Computed values

compound  symmetry  theory  average volume per atom [Å³/atom]  lab value
Zn2GeO4  Pmn21  r2SCAN  13.3  Zn2GeO4 (R-3): volume = 13.41 Å³/atom (diffraction)
Os₂LaB₂  Fddd  r2SCAN  15.4  -